Computed values

PBEsol gives Br substituting for Te in La3Te2S (P-3m1) (1 in 8) a ΔE$_{sub}$ of 0.2 eV.
r²SCAN gives the (010) surface of Hf2TiMoN2 (Amm2) (7.5 Å film) a work function Φ of 3.8 eV.
r2SCAN+D3(BJ)+SOC predicts that $\mathrm{Sn_{Sb}}$ in InGa$_3$P$_3$Sb (Pmm2) (sublattice concentration 1/4) (remark: doubtful: it includes the strain energy of another functional's geometry) has a ΔE$_{sub}$ of 0.5 eV.
PBEsol gives gallium niobate (GaNbO$_4$) (C2/m) a mean atomic volume of 12 Å³/atom. When GaNbO4 (C2) is measured, the volume is 12.59 Å³/atom (diffraction).
LDA gives Ga$_3$AlB$_4$N$_8$ (Pm) (remark: doubtful: it includes the strain energy of another functional's geometry) a formation energy per atom of -1.0 eV/atom.
PBEsol gives $\mathrm{Ti_{Hf}}$ (site 2 of 2) in Hf$_2$Zr$_2$WC$_5$ (R3m) (16.7% Ti doping) (remark: doubtful: this method may have relaxed the cell to another structure than the given one) a density of states N(E) averaged over approximately E$_F$ ± 0.4 eV of 0.236 states/eV per atom.
PBEsol predicts that a neutral Hf-on-Zr antisite in Hf3ZrP4 (P3m1) (32-atom cell) has a density of states N(E) averaged over approximately E$_F$ ± 0.4 eV of 0.263 states/eV per atom.
LDA gives TiRh$_2$ (Pnma) a density of states N(E) averaged over approximately E$_F$ ± 0.4 eV of 0.613 states/eV per atom.